DFT results

KLaTi₂O₆ in No. 38, (001) in-plane biaxial strain of +1% by GGA-PBEsol (remark: without LO-TO splitting) → top optical phonon 704 cm⁻¹
γ-TiCu in P4/nmm by GGA-PBEsol (remark: without LO-TO splitting) → top optical phonon 310 cm⁻¹
GeS, sheet, +0.5% biaxial strain in its plane by CHGNet 0.3.0 (machine-learned potential) (remark: without LO-TO splitting) → top optical phonon 224 cm⁻¹
Li₂TiMoO₆ in No. 146 by CHGNet 0.3.0 (machine-learned potential) (remark: without LO-TO splitting) → top optical phonon 715 cm⁻¹
NiSi₂ in No. 225, uniaxial strain ∥ [110]: -3% by PET-MAD-S 1.6 (machine-learned potential) (remark: without LO-TO splitting) → top optical phonon 363 cm⁻¹
BaLiAgGeSe₄ in No. 82, uniaxial strain ∥ [001]: +1% by GGA-PBEsol (remark: without LO-TO splitting) → top optical phonon 322 cm⁻¹
GaAl2As3 in I-4m2 by PBEsol+D3(BJ) (remark: without LO-TO splitting) → top optical phonon 394 cm⁻¹
Al₂PCl₂Br in No. 10, under +1.5% shear between [001] and [010] by PBE+D3(BJ) (remark: without LO-TO splitting) → top optical phonon 539 cm⁻¹
InBNP in No. 160 by PET-MAD-S 1.6 (machine-learned potential) (remark: without LO-TO splitting) → top optical phonon 916 cm⁻¹
delafossite CuInO2 in R-3m, +1% biaxial strain in the (10-10) plane by r²SCAN (remark: without LO-TO splitting) → top optical phonon 652 cm⁻¹ [experiment: unstrained CuInO2 (3-layer polytype, R-3m): highest zone-centre phonon = 678 cm⁻¹ (powder, Raman)]
ordered CdS₀.₅Se₀.₅ in No. 186, in the Hg₂SSe lattice by GGA-PBEsol (remark: without LO-TO splitting) → top optical phonon 277 cm⁻¹
TiSiO₄ in No. 26 by MACE-MPA-0 (machine-learned potential) (remark: without LO-TO splitting) → top optical phonon 1068 cm⁻¹
In₃NPAs in No. 156 by PET-OMAD-S (machine-learned potential) (remark: without LO-TO splitting) → top optical phonon 483 cm⁻¹
HfN in No. 194, under 5 GPa by GGA-PBEsol (remark: without LO-TO splitting) → top optical phonon 686 cm⁻¹
Ti2GaAl in Pmmm by PET-OMAD-S (machine-learned potential) (remark: without LO-TO splitting) → top optical phonon 317 cm⁻¹
In₃PAsSb in No. 44 by MACE-MPA-0 (machine-learned potential) (remark: without LO-TO splitting) → top optical phonon 282 cm⁻¹